Calculated properties

Formula & Symmetry & System & experimental value & Functional & Remark & Result \\
\hline
Ag3PS4 (silver orthothiophosphate) & Pmn21, no. 31 & tantalum replacing silver (Ta(Ag)) (site 1 of 2), 1 out of 12 & undoped Ag3PS4 (Pmn21): band gap = 2.43 eV (powder, diffuse reflectance) & HSE06 & - & calculated maximum bandgap in the neighbourhood of the Fermi energy 1.235 eV; calculated ε(lowest unoccupied) − ε(highest occupied) 1.235 eV \\
Lu2NbO8Ta & P2, no. 3 & neutral vacancy on the oxygen sublattice (V(O)) (site 4 of 4), cell size N_atoms = 24 & - & HSE06 & - & calculated maximum bandgap in the neighbourhood of the Fermi energy 3.255 eV; calculated ε(lowest unoccupied) − ε(highest occupied) 1.849 eV \\
Mg2C3 (dimagnesium tricarbide) & Pnnm, no. 58 & - & - & HSE06 & - & calculated maximum bandgap in the neighbourhood of the Fermi energy 2.446 eV; calculated ε(lowest unoccupied) − ε(highest occupied) 2.446 eV \\
CuLaS2 & P21/c, no. 14 & cadmium replacing copper (Cd(Cu)), Cd doping level: 12.5% & - & r²SCAN & - & calculated maximum bandgap in the neighbourhood of the Fermi energy 0.793 eV; calculated ε(lowest unoccupied) − ε(highest occupied) 0.000 eV \\
Cl3H4KMnO2 & P-1, no. 2 & - & - & r2SCAN+rVV10 & - & calculated maximum bandgap in the neighbourhood of the Fermi energy 3.571 eV; calculated ε(lowest unoccupied) − ε(highest occupied) 3.571 eV \\
Cu3PSe4 & Pmn21 & B substituting for Cu (site 2 of 2), 8.33% B & undoped Cu3PSe4 (Pmn21): band gap = 1.35 eV (optical band gap) & r²SCAN & - & calculated maximum bandgap in the neighbourhood of the Fermi energy 0.371 eV; calculated ε(lowest unoccupied) − ε(highest occupied) 0.050 eV \\
BaH2I2O7 & C2/c, no. 15 & bromine replacing oxygen (Br(O)) (site 4 of 4), 1 out of 14 & - & DD-RSH-CAM & doubtful: a missing or small moment may come from starting with too little spin, or none & calculated maximum bandgap in the neighbourhood of the Fermi energy 2.962 eV; calculated ε(lowest unoccupied) − ε(highest occupied) 0.000 eV; net spin magnetization integrated over the cell 0.000 μB; maximum atom-resolved spin moment 0.000 μB \\
Ba2O9V3 & P21, no. 4 & bromine replacing vanadium (Br(V)) (site 2 of 3), 1 out of 6 & - & GGA-PBEsol & doubtful & calculated maximum bandgap in the neighbourhood of the Fermi energy 2.013 eV \\
1T-PtS2 & P-3m1 & Co substituting for Pt, 1 in 9 & undoped PtS2 (P-3m1): band gap = 0.95 eV & vdW-DF2 & - & calculated maximum bandgap in the neighbourhood of the Fermi energy 0.478 eV; calculated ε(lowest unoccupied) − ε(highest occupied) 0.000 eV \\
HgS2SeZn2 & R3m, no. 160 & phosphorus replacing sulfur (P(S)) (next to 4 Zn), 1 out of 8 & - & revM11 & doubtful & calculated maximum bandgap in the neighbourhood of the Fermi energy 2.371 eV; net spin magnetization integrated over the cell 0.000 μB; maximum atom-resolved spin moment 0.000 μB \\
Cd2Se4Sn & I-42m, no. 121 & aluminum replacing cadmium (Al(Cd)), 1 out of 10 & - & HSE06 & - & calculated maximum bandgap in the neighbourhood of the Fermi energy 1.792 eV; calculated ε(lowest unoccupied) − ε(highest occupied) 0.000 eV \\
SrBi2O6 & P-31m & Cu substituting for Bi, 1 in 6 & undoped SrBi2O6 (PbSb2O6 type, P-31m): band gap = 1.93 eV & HSE06 & - & calculated maximum bandgap in the neighbourhood of the Fermi energy 2.197 eV; calculated ε(lowest unoccupied) − ε(highest occupied) 2.197 eV \\
LiTiP2O7 (lithium titanium pyrophosphate) & P21, no. 4 & arsenic replacing phosphorus (As(P)) (site 2 of 2), 1 out of 8 & - & r²SCAN & - & calculated maximum bandgap in the neighbourhood of the Fermi energy 1.743 eV; calculated ε(lowest unoccupied) − ε(highest occupied) 0.146 eV \\
K2PbSe4Zr & P2/m, no. 10 & silver replacing potassium (Ag(K)) (site 1 of 2), 1 out of 8 & - & HSE06 & - & calculated maximum bandgap in the neighbourhood of the Fermi energy 1.072 eV; calculated ε(lowest unoccupied) − ε(highest occupied) 1.072 eV \\
Cs3PS3 & R3m, no. 160 & neutral cesium interstitial (Cs(i)), cell size N_atoms = 56 & - & HSE06 & - & calculated maximum bandgap in the neighbourhood of the Fermi energy 1.643 eV; calculated ε(lowest unoccupied) − ε(highest occupied) 1.153 eV; net spin magnetization integrated over the cell 1 μB; maximum atom-resolved spin moment 0.215 μB \\
BrClHTl & Cm, no. 8 & - & - & HSE06 & - & calculated maximum bandgap in the neighbourhood of the Fermi energy 4.404 eV; calculated ε(lowest unoccupied) − ε(highest occupied) 4.404 eV \\
Li2YO6I & R-3 & - & - & HSE06 & - & calculated maximum bandgap in the neighbourhood of the Fermi energy 4.932 eV; calculated ε(lowest unoccupied) − ε(highest occupied) 4.932 eV \\
Al5NP4 & I-4, no. 82 & neutral phosphorus-on-aluminum antisite defect (P(Al)) (next to 4 P), cell size N_atoms = 30 & - & HSE06 & doubtful: the moment doesn't fit the electron count, so bands are partly filled on this k-mesh & calculated maximum bandgap in the neighbourhood of the Fermi energy 1.856 eV; calculated ε(lowest unoccupied) − ε(highest occupied) 0.000 eV; net spin magnetization integrated over the cell 0.750 μB; maximum atom-resolved spin moment 0.070 μB \\
orthorhombic copper metagermanate & - & carbon replacing germanium (C(Ge)), 1 out of 6 & undoped CuGeO3 (orthorhombic chain germanate, Pmma): band gap = 3.5 eV (optical absorption) & HSE06+D3(BJ) & not the ground state & calculated maximum bandgap in the neighbourhood of the Fermi energy 3.376 eV; calculated ε(lowest unoccupied) − ε(highest occupied) 3.376 eV; net spin magnetization integrated over the cell 6 μB; maximum atom-resolved spin moment 0.750 μB \\
rock-salt gallium mononitride & - & tungsten replacing gallium (W(Ga)), 1 out of 16 & undoped GaN (wurtzite, P63mc): band gap = 3.3 eV & HSE12 & - & calculated maximum bandgap in the neighbourhood of the Fermi energy 1.321 eV; calculated ε(lowest unoccupied) − ε(highest occupied) 0.578 eV; maximum atom-resolved spin moment 1.728 μB \\
O8SiSn6 & F-43m, no. 216 & bismuth replacing silicon (Bi(Si)), 1 out of 4 & - & GGA-PBEsol & doubtful: the moment doesn't fit the electron count, so bands are partly filled on this k-mesh & calculated maximum bandgap in the neighbourhood of the Fermi energy 1.479 eV; calculated ε(lowest unoccupied) − ε(highest occupied) 0.000 eV \\
O2SnZn & Pm, no. 6 & neutral vacancy on the oxygen sublattice (V(O)) (next to 3 Sn and 1 Zn), cell size N_atoms = 32 & - & HSE06 & - & calculated maximum bandgap in the neighbourhood of the Fermi energy 0.944 eV; calculated ε(lowest unoccupied) − ε(highest occupied) 0.944 eV \\
RaFeTeO6 & P312 & - & - & HISS & - & calculated maximum bandgap in the neighbourhood of the Fermi energy 3.999 eV; calculated ε(lowest unoccupied) − ε(highest occupied) 3.999 eV; maximum atom-resolved spin moment 1.932 μB \\
Ga2MnS2Se2 & P1, no. 1 & indium replacing gallium (In(Ga)) (site 2 of 2), 1 out of 10 & - & PBE0 & - & calculated maximum bandgap in the neighbourhood of the Fermi energy 3.389 eV; calculated ε(lowest unoccupied) − ε(highest occupied) 3.389 eV; net spin magnetization integrated over the cell 25 μB; maximum atom-resolved spin moment 4.498 μB \\